Computed values

Calculations on iridium sulfide (IrS2) [Pnma, #62] with PBE+D3 yield a volume of 16.6 Å³ per atom. Experimentally, it has a volume of 16.54 Å³/atom (diffraction).

With r²SCAN+D3, we obtain for thallium vanadium sulfide (Tl3VS4) [I-43m, #217] a volume of 26.5 Å³ per atom. Experimentally, it has a volume of 26.41 Å³/atom (diffraction).

Calculations on half-Heusler MnNiSb with HSE06+D3 yield a volume of 16.6 Å³ per atom. In experiments on MnNiSb (F-43m), the volume is 17.16 Å³/atom (diffraction).

Calculations on zirconium chloride (ZrCl3) [P6_3/mcm, #193] with vdW-DF3-opt2 yield a volume of 25.9 Å³ per atom. Measurements on ZrCl3 (C2/m) find a volume of 40.84 Å³/atom (diffraction).

With AM05, we obtain for Cs2Hg6S7 [P42nm] a volume of 27.7 Å³ per atom. As measured, it has a volume of 27.62 Å³/atom (215 K, diffraction).

With vdW-DF3-opt2, we obtain for CdI2-type MgI2 a volume of 33.8 Å³ per atom. In experiments on it, the volume is 34.18 Å³/atom (150 K, diffraction).

Calculations on Y3Ga5O12 [Ia-3d] with SCAN yield a volume of 11.6 Å³ per atom. Experimentally, Y3Ga5O12 (Ia-3d) has a volume of 11.55 Å³/atom (diffraction).

With r²SCANh, we obtain for CaCl2-type CaBr2 a volume of 33.0 Å³ per atom. In the lab, it shows a volume of 32.74 Å³/atom (diffraction).